With DFT-LDA, we obtain for hexagonal manganese bismuth (P6$_{3}$/mmc) a net spin moment of 1.54 μB/atom. When MnBi (P63/mmc) is measured, the saturation moment per atom is 2.05 μB (5 K, SQUID magnetometry).
Calculations on orthorhombic Ir$_{2}$NbO$_{8}$Ru (Cmm2) with DFT-LDA yield a net spin moment of 0.00 μB/atom.
With GGA-PBEsol, we obtain for ZrNiSn (F-43m) (on the lattice of ZrPtSn) a net spin moment of 0.00 μB/atom.
With GGA-PBE, we obtain for zircon-type gadolinium vanadate (+1% equibiaxial strain in (001)) a net spin moment of 1.17 μB/atom.
Calculations on D03 Fe$_{3}$Ga with r²SCAN yield a net spin moment of 1.91 μB/atom.
With GGA-PBE, we obtain for rhombohedral O$_{4}$TaTi (R-3m) a net spin moment of 0.17 μB/atom.
Calculations on rhombohedral copper iron selenide (R-3m) (R-3m starting geometry) with PW91 yield a net spin moment of 0.64 μB/atom.
Calculations on monoclinic sodium ferrite (C2/m) (+1% equibiaxial strain in (100)) with LDA+U yield a net spin moment of 0.00 μB/atom. Experimentally, unstrained NaFeO2 (R-3m) has a saturation moment per atom of 1.25 μB (in a saturating field, pulsed-field magnetization to 25 T).
With GGA-PBE, we obtain for Li4Fe3Ge (R32) a net spin moment of 0.83 μB/atom.
With GGA-PBE, we obtain for cubic Mn$_{3}$NPd (Pm-3m) (same cell size and shape as Mn$_{3}$NiN) a net spin moment of 0.00 μB/atom.
Calculations on a nanosheet of Br$_{4}$NiSn with HSE03 yield a net spin moment of 0.33 μB/atom.
Calculations on rhombohedral BiFe$_{2}$LaO$_{6}$ (R3) (+1.6% equibiaxial strain in (0001)) with r²SCAN yield a net spin moment of 1.00 μB/atom.